Computed values

When Ti<sub>Zr</sub>[0] in ordered Zr<sub>0.5</sub>Ti<sub>1.5</sub>N in Amm2 (24-atom simulation cell, with respect to the elemental phases) is calculated with PBEsol, the defect formation energy is -0.15 eV.
We ran PBEsol on Sb<sub>S</sub> (site 3 of 3) in ordered W<sub>0.5</sub>Mo<sub>0.5</sub>S<sub>1.5</sub>Se<sub>0.5</sub> in Pmc2<sub>1</sub> (1/12 substitution) (remark: doubtful: the moment doesn't fit the electron count, so bands are partly filled on this k-mesh) and found that its net spin moment of the cell is 0.573 μB and its largest spin moment on one atom is 0.147 μB.
When ordered Hg<sub>0.2</sub>Zn<sub>0.8</sub>Te in Imm2 is calculated with r2SCAN+rVV10, the energy of formation is -0.45 eV/atom.
When N1 Sc6 Sn2 in Fm-3m is calculated with r2SCAN, the lattice constant a is 8.973 Å.
When Bi3 S2 Sb1 Se2 Te2 in Pm is calculated with rev-vdW-DF2, the energy of formation is -0.32 eV/atom.
We ran r2SCAN on the La1 Pd4 Sn2 (101) surface in I4/mcm (8.8 Å slab) and found that its density of states within about 0.2 eV of the Fermi level is 0.523 states/eV per atom.
When V<sub>Nb</sub>[0] (site 3 of 7) in ordered Ta<sub>0.0625</sub>Nb<sub>0.9375</sub> in Cmmm (32 atoms per supercell) is calculated with r2SCAN, the density of states within about 0.4 eV of the Fermi level is 1.320 states/eV per atom.
When KSO4 in P-1 is calculated with MACE-MPA-0 (machine-learned potential) (remark: doubtful: it relaxed to a cell whose proportions differ from the given one's by over 8%), the volume is 16.7 Å³/atom. Measurements on KSO4 (P-1) find a volume of 14.60 Å³/atom (diffraction).
We ran r2SCAN on the Ag1 Ga1 Mg2 S4 (100) surface in I-42m (14.2 Å slab) and found that its electron affinity is 4.63 eV.
We ran r2SCAN on Ba1 Bi2 Ca1 Hg1 in Cmc2<sub>1</sub> and found that its energy of formation is -0.86 eV/atom.
When the Au5 Cu3 (110) surface in P4/mmm (10.0 Å slab) is calculated with r2SCAN, the mean distance to the nearest neighbour is 2.641 Å, the distance between the film's outermost nuclei is 8.107 Å and the shortest distance between two atoms is 2.615 Å.
We ran HSE06 on Gd<sub>Mo</sub> in scheelite-type SrMoO<sub>4</sub> (1/4 substitution) and found that its calculated widest gap near the Fermi level is 2.108 eV, its calculated gap between filled and empty levels is 0.624 eV, its net spin moment of the cell is 4 μB and its largest spin moment on one atom is 6.765 μB.
When Al4 Co1 Cu2 in Cm is calculated with r2SCAN, the elastic Debye temperature is 422.9 K.
We ran vdW-DF-C09 on a (010) film of Ag1 Rh1 Sr4 (thickness ≈ 14 Å, indices referred to the ordered cell, Ca substituted for the outermost Sr) and found that its density of states within about 0.2 eV of the Fermi level is 0.603 states/eV per atom.
We ran PBEsol on Co<sub>Ru</sub> in Ca1 Ga2 Ru1 in R-3m (1/8 substitution) and found that its density of states within about 0.4 eV of the Fermi level is 0.494 states/eV per atom.
When the (11-20) surface of SrY2S3 in P-3m1 (4.0 Å film) is calculated with SevenNet-l3i5 (machine-learned potential), the surface energy is 0.83 J/m2.
When AgLiMnAsTe4 in I-4 is calculated with PET-OMat-S (machine-learned potential), the bulk modulus is 30 GPa.
We ran r2SCAN on V<sub>Zn</sub>[0] (site 1 of 2) in Al1 Zn3 in I4/mmm (Zn-rich environment, 32 atoms per supercell) and found that its defect formation energy is 0.37 eV.
We ran PBEsol on I1 Li2 O6 Y1 in R-3 and found that its mean electron mass is 1.02 m_e.
We ran LDA on Ir3 S1 Se1 Te4 in Cm (remark: doubtful: it includes the strain energy of another functional's geometry) and found that its energy of mixing from Ir3Se2Te4 and Ir3S2Te4 in the C2/m structure is 0.724 meV/atom.
We ran HSE03 on the (110) surface of VHfTaC3 in I4mm (4.4 Å film) and found that its density of states within about 0.2 eV of the Fermi level is 0.350 states/eV per atom.
When Co3 Ir3 Mn3 Pb2 Si1 in Imm2 is calculated with HSE06, the net moment is 1.36 μB/atom.
When the (11-20) surface of AuSb in R-3m (4.1 Å film) is calculated with PBEsol, the density of states within about 0.2 eV of the Fermi level is 0.304 states/eV per atom.
We ran HSE06 on the Nb1 W8 (100) surface in I4/mmm (14.3 Å slab) and found that its density of states within about 0.2 eV of the Fermi level is 0.530 states/eV per atom.